DFT results

Formula; Space group; Case; Method; Result; lab value
Sc4RuFe; I422, tetragonal; at 4 gigapascals; PET-OMat-S (machine-learned potential); "single-crystal elastic constant C44 13.56 GPa; Voigt-Reuss-Hill Poisson ratio ν_VRH 0.382; aggregate compressional wave velocity V_P 5.113 km/s; S-wave velocity of the polycrystalline material 2.231 km/s; Debye characteristic temperature from elastic data 283.4 K"; -
NiHgC6N6; Fm-3m, cubic; -; r2SCAN; "single-crystal elastic constant C44 4.00 GPa; Voigt-Reuss-Hill Poisson ratio ν_VRH 0.435; aggregate compressional wave velocity V_P 5.061 km/s; S-wave velocity of the polycrystalline material 1.713 km/s; Debye characteristic temperature from elastic data 205.5 K"; -
Ta2NbWCo8; P-4m2; -; SevenNet-0 (machine-learned potential); "single-crystal elastic constant C44 67.05 GPa; Voigt-Reuss-Hill Poisson ratio ν_VRH 0.384; aggregate compressional wave velocity V_P 4.917 km/s; S-wave velocity of the polycrystalline material 2.135 km/s; Debye characteristic temperature from elastic data 308.6 K"; -
TiRhCoZn; F-43m, cubic; -; r2SCAN; "single-crystal elastic constant C44 110.4 GPa; Voigt-Reuss-Hill Poisson ratio ν_VRH 0.298; aggregate compressional wave velocity V_P 6.135 km/s; S-wave velocity of the polycrystalline material 3.292 km/s; Debye characteristic temperature from elastic data 466.6 K"; -
HfAgGe2; P4/nmm; -; PET-MAD-S 1.6 (machine-learned potential); "single-crystal elastic constant C44 49.66 GPa; Voigt-Reuss-Hill Poisson ratio ν_VRH 0.294; aggregate compressional wave velocity V_P 4.335 km/s; S-wave velocity of the polycrystalline material 2.343 km/s; Debye characteristic temperature from elastic data 299.3 K"; -
CsCuTlBi; R3m, rhombohedral; -; MACE-MPA-0 (machine-learned potential); "single-crystal elastic constant C44 9.77 GPa; Voigt-Reuss-Hill Poisson ratio ν_VRH 0.300; aggregate compressional wave velocity V_P 2.036 km/s; S-wave velocity of the polycrystalline material 1.089 km/s; Debye characteristic temperature from elastic data 109.8 K"; -
La3RhZn3Sn2; P-62m, hexagonal; -; PET-MAD-S 1.6 (machine-learned potential); "single-crystal elastic constant C44 47.79 GPa; Voigt-Reuss-Hill Poisson ratio ν_VRH 0.265; aggregate compressional wave velocity V_P 3.652 km/s; S-wave velocity of the polycrystalline material 2.067 km/s; Debye characteristic temperature from elastic data 236.5 K"; -
TaC; P63/mmc, hexagonal; -; PET-OMAD-S (machine-learned potential); "single-crystal elastic constant C44 130.0 GPa; Voigt-Reuss-Hill Poisson ratio ν_VRH 0.353"; TaC (Fm-3m): Poisson's ratio = 0.24 (experiment of Brown et al. 1966)
Ga4NP2Sb; P3m1, trigonal; -; PET-OMat-S (machine-learned potential); "single-crystal elastic constant C44 31.97 GPa; Voigt-Reuss-Hill Poisson ratio ν_VRH 0.303; theoretical Vickers hardness (H_v, empirical model) 4.608 GPa; aggregate compressional wave velocity V_P 4.729 km/s; S-wave velocity of the polycrystalline material 2.514 km/s; Debye characteristic temperature from elastic data 305.6 K"; -
AlGeSb; P-3m1, trigonal; -; PET-MAD-S 1.6 (machine-learned potential); "single-crystal elastic constant C44 24.12 GPa; Voigt-Reuss-Hill Poisson ratio ν_VRH 0.279; theoretical Vickers hardness (H_v, empirical model) 4.191 GPa; aggregate compressional wave velocity V_P 4.543 km/s; S-wave velocity of the polycrystalline material 2.514 km/s; Debye characteristic temperature from elastic data 274.9 K"; -
Ti3Ag2Al; P4/mmm, tetragonal; -; EAM (force field); "single-crystal elastic constant C44 37.51 GPa; Voigt-Reuss-Hill Poisson ratio ν_VRH 0.368; aggregate compressional wave velocity V_P 4.561 km/s; S-wave velocity of the polycrystalline material 2.087 km/s; Debye characteristic temperature from elastic data 269.1 K"; -
Hf3Zr3GeSi2; P-62m, hexagonal; -; PET-OMat-S (machine-learned potential); "single-crystal elastic constant C44 75.96 GPa; Voigt-Reuss-Hill Poisson ratio ν_VRH 0.302; aggregate compressional wave velocity V_P 4.850 km/s; S-wave velocity of the polycrystalline material 2.584 km/s; Debye characteristic temperature from elastic data 318.9 K"; -